Simulation summary

Ti4RuFe3 (110) in P4/mmm, tetragonal, slab thickness = 6.3 Å | GGA-PBEsol | calculated energy gap: 0.0 eV
Ba2CdAsBi (100) in Cmc2_1, orthorhombic, slab thickness = 7.1 Å | r²SCAN | calculated energy gap: 0.4 eV
TaW2Mo8 (001) in C2/m, monoclinic, slab thickness = 17.8 Å | r2SCAN+SOC | calculated energy gap: 0.0 eV
ordered BaMg0.75Cd0.25 in Im-3m, cubic | HSE | calculated energy gap: 0.0 eV
Sc2TaNbO8 in Immm, orthorhombic | B1WC | calculated energy gap: 3.7 eV
HfZrSeTe3 in Cm, sheet, 2 layers | vdW-DF-C09 | calculated energy gap: 0.0 eV
rhombohedral Ni3Se2 (10-10), slab thickness = 10.3 Å | GGA-PBEsol | calculated energy gap: 0.0 eV
NbMnCoGa in F-43m, (110) surface, 4.2 Å film | HISS (remark: doubtful) | calculated energy gap: 0.2 eV
CsKPdH4 (100) in I-4m2, tetragonal, slab thickness = 6.1 Å | HSE | calculated energy gap: 4.0 eV
ScCo2ZnGe2 in P-3m1, (11-20) surface, 5.9 Å film | HSE | calculated energy gap: 0.0 eV
Ta2Mo4C5 in P1, triclinic | SOGGA | calculated energy gap: 0.0 eV
PtNi3Si4 in P21/m | HSE | calculated energy gap: 0.0 eV
Rh2NiAl4 in R-3m | r²SCAN | calculated energy gap: 0.0 eV
ThTlAuS3 in Cmcm, orthorhombic | PBE0 | calculated energy gap: 2.9 eV
Ti2VO6 in Pnnm | optB88-vdW | calculated energy gap: 0.0 eV
Y4AgZn in P4/mmm, (110) surface, 5.0 Å film | r2SCAN+D3(BJ)-ATM | calculated energy gap: 0.0 eV
HgIn4As4Se in R3m, rhombohedral | r²SCAN | calculated energy gap: 0.0 eV
BSb in P4_2/mnm, tetragonal | HSE | calculated energy gap: 1.2 eV
ZrTiPdIn (110) in P4mm, tetragonal, slab thickness = 10.6 Å | HSEsol | calculated energy gap: 0.0 eV
fergusonite YTaO4 (110) in C2/c, monoclinic, slab thickness = 9.5 Å | HSEsol | calculated energy gap: 5.3 eV [lab value: bulk YTaO4 (C2/c): band gap 5.0 eV (transmittance)]
SrLiBiTe3 in P2_1/m, monoclinic | HSE03 | calculated energy gap: 1.6 eV
WTiSiGe3 in C2, (100) surface, 4.2 Å film | HSE | calculated energy gap: 0.0 eV
NbW in P4/nmm, tetragonal | r²SCAN | calculated energy gap: 0.0 eV
Y6CoBiSb in P-6, hexagonal | PBEsol+DMFT | calculated energy gap: 0.0 eV
CaInClBr2 in Cmcm, orthorhombic | HSE | calculated energy gap: 4.0 eV
Ga6SbAs5 (10-10) in P31m, trigonal, slab thickness = 12.1 Å | HSE06@PBE | calculated energy gap: 1.6 eV
Y2Ni3 in Cmce, (110) surface, 8.8 Å film | MS1 | calculated energy gap: 0.0 eV
Sr2Bi3 in Immm, orthorhombic | r²SCAN | calculated energy gap: 0.0 eV
ScSbSe3 in R3m, rhombohedral | HSE | calculated energy gap: 1.3 eV
AgTlO2 (11-20) in R-3m, rhombohedral, slab thickness = 6.9 Å | HSE | calculated energy gap: 1.1 eV
Ga2AlNAs2 in Cm, monoclinic | HISS (remark: doubtful) | calculated energy gap: 0.6 eV
RhPt2Al4 (10-11) in R-3m, rhombohedral, slab thickness = 10.8 Å | HSE | calculated energy gap: 0.0 eV